Calculated properties

PBEsol gives TiHf2TaSi4 (Pmmm) a mean atomic volume of 15.9 A^3/atom.

LDA gives ReB3 (R-3m) a mean atomic volume of 8.8 A^3/atom.

HSE06 predicts that Cd₃Se₅TeZn₃ (No. 156) has a mean atomic volume of 27.0 A^3/atom.

In the lab, unstrained Mg2N3P (Cmc21) shows a volume of 10.87 Å³/atom (diffraction). HSE06 predicts that wurtzite-derived Mg₂N₃P (uniaxially strained by +1.2% along [010]) has a mean atomic volume of 10.7 A^3/atom.